MgZn2STeSe (space group C2); r2SCAN meta-GGA; mean interatomic distance between selenium and its 4 nearest neighbouring atoms 2.491 Å; mean interatomic distance between tellurium and its 4 nearest neighbouring atoms 2.644 Å
HfTaAl (space group Ima2), with the lattice vectors of HfTaGa; r2SCAN meta-GGA; density of states within about 0.2 eV of the Fermi energy 0.418 states/eV per atom; unscreened plasma energy averaged over polarisation directions 3.022 eV; ρ0λ averaged over transport directions 23.03 10⁻¹⁶ Ω m²
rock-salt TaC, +1.5% [110] uniaxial strain; r2SCAN meta-GGA; calculated band gap 0.00 eV
Ta2NbAsP2 (space group Amm2); PET-OMAD-S (machine-learned potential); enthalpy of formation -0.91 eV atom⁻¹
CsPbTlCl6 (space group P312), +1% biaxial strain parallel to (11-20); r2SCAN meta-GGA; out-of-plane strain ε⊥ for the (11-20) orientation -1.292 %
LiSrP (space group P4/nmm); DFT-LDA; elastic Debye temperature θD 396.6 K
Cd3Zn2SeS3Te (space group Cm); HSE06 hybrid DFT; mean interatomic distance between selenium and its 4 nearest neighbouring atoms 2.537 Å; mean interatomic distance between sulfur and its 4 nearest neighbouring atoms 2.487 Å
AgAuO2 (space group Pmmm); WC; enthalpy of formation -0.08 eV atom⁻¹
Co2AlSi2 (space group P-3m1), -0.75% biaxial strain parallel to (10-10); HSE12s; softest optical mode frequency at q = 0 (negative if unstable) 236.4 cm^-1
PbHgS2 (space group Amm2); rev-vdW-DF2; enthalpy of formation -0.29 eV atom⁻¹
CuAu-ordered CuInS2, +3% biaxial strain parallel to (100); MACE-MPA-0 (machine-learned potential) (remark: without LO-TO splitting); ω_max(Γ) 272 cm^-1; vs expt.: unstrained CuInS2 (I-42d): highest zone-centre phonon 328 cm⁻¹ (infrared spectroscopy)
Mg2InN (space group P63/mmc); r2SCAN+D3(BJ); volume 16.6 A^3/atom
Ga4AlN5 (space group I-4m2), at 8 GPa; r2SCAN meta-GGA (remark: without LO-TO splitting); ω_max(Γ) 816 cm^-1
Ir2CuZn (space group P4mm), +0.75% [100] uniaxial strain; HSE06 hybrid DFT; volume 13.6 A^3/atom
BaSiF6 (space group R-3m); r2SCANh; calculated smallest valence-to-conduction band gap at the same k-point 9.750 eV
CdHg5Se2Te4 (space group Cm), at 2 GPa; MACE-MPA-0 (machine-learned potential); softest optical mode frequency at q = 0 (negative if unstable) 20.95 cm^-1
RbLiHgTe (space group F-43m); AM05 (remark: without LO-TO splitting); ω_max(Γ) 124 cm^-1
TaGaSCl4 (space group C2); r2SCAN+rVV10; average distance from the S site to its 2 nearest neighbors 2.685 Å
W2Ta2Si7Ge (space group I4mm); PET-MAD-S 1.6 (machine-learned potential) (remark: without LO-TO splitting); ω_max(Γ) 399 cm^-1
RbAlC2O6 (space group R-3); r2SCAN+D3(BJ); enthalpy of formation -2.12 eV atom⁻¹
RbLiCdSe2 (space group I-4m2); PET-MAD-S 1.6+D3(BJ) (machine-learned potential); elastic stiffness c44 10.00 GPa; Poisson's ratio νH in the Hill approximation 0.260; polycrystalline P-wave velocity 3.121 km/s; shear sound speed (polycrystalline) 1.776 km/s; elastic Debye temperature θD 197.9 K
Pt4Zn (space group I4/m); r2SCAN meta-GGA; softest optical mode frequency at q = 0 (negative if unstable) 87.55 cm^-1
B3 BeS, -1% biaxial strain parallel to (111); r2SCAN meta-GGA; softest optical mode frequency at q = 0 (negative if unstable) 561.3 cm^-1; mean κ_lat (T = 300 K) 164.9 W/(m·K); phonon thermal conductivity perpendicular to the c-axis at 300 K 164.6 W/(m·K); c-axis component of the lattice thermal conductivity tensor at 300 K 165.5 W/(m·K); mean phonon thermal conductivity κph at 300 K, excluding phonon-isotope scattering 180.4 W/(m·K)
Ru5Ni (space group P4/mmm), with the lattice vectors of Fe5Ni; r2SCAN meta-GGA; density of states within about 0.2 eV of the Fermi energy 0.956 states/eV per atom